β-cristobalite silicon(IV) oxide (I-42d) by HSE06@PBE -> theoretical E_gap 7.6 eV; vs measured: SiO2 (phase not stated): band gap = 9.0 eV (300 K)
KYSe2 (R-3m) by PET-OMAD-S (machine-learned potential) -> G_VRH 24.45 GPa, Hill Young's modulus E_H 60.74 GPa, elastic constant C11 76.01 GPa, elastic constant C12 20.33 GPa, elastic constant C13 23.42 GPa, elastic constant C33 66.99 GPa
TaW3 (Pm-3m) by PET-OMAD-S (machine-learned potential) -> lowest zone-center optical phonon frequency (negative if imaginary) 88.66 cm⁻¹
C54 RuAl2 by PBEsol -> G_VRH 109.9 GPa, Hill Young's modulus E_H 274.0 GPa, Poisson's ratio (Hill) 0.246, longitudinal wave speed c_L in a polycrystal 7.221 km/s, S-wave velocity of the polycrystalline material 4.190 km/s, Debye temperature from elastic constants 578.5 K; vs measured: Debye temperature = 520 K (orthorhombic TiSi2 type, ceramic, from elastic constants, ultrasonic pulse echo)
VRuN (P4/nmm) by PBEsol (remark: without LO-TO splitting) -> ω_max(Γ) 610 cm⁻¹
ZrPtGe (F-43m), -2% isotropic strain within the (111) plane by GW (G0W0 from PBE) -> theoretical E_gap 1.4 eV
TaMoN2 (Pmm2) by PBE+rVV10L -> cell volume per atom 10 Å^3/atom
Nb2AlC MAX phase (P63/mmc) by PET-MAD-S 1.6 (machine-learned potential) -> cell volume per atom 15 Å^3/atom
caesium auride (CsAu) (Pm-3m) by AM05 -> cell volume per atom 37 Å^3/atom; vs measured: volume = 38.71 Å³/atom (diffraction)
HfZrNi2Sn2 (P-4m2) by LDA -> E_mix (ref. HfNiSn and ZrNiSn, both F-43m) -0.048 meV/atom
CsCl-type LiAg (Pm-3m) by LAK -> formation energy -0.1 eV atom⁻¹
TiAgAl2 (P-6m2) by r2SCAN -> elastic constant C13 67.79 GPa, elastic constant C33 231.6 GPa, elastic constant C44 71.29 GPa, orientationally averaged unscreened plasma frequency 3.846 eV, ω_p (basal plane) 4.451 eV, ρ_0λ averaged over transport directions 17.22 10⁻¹⁶ Ω m²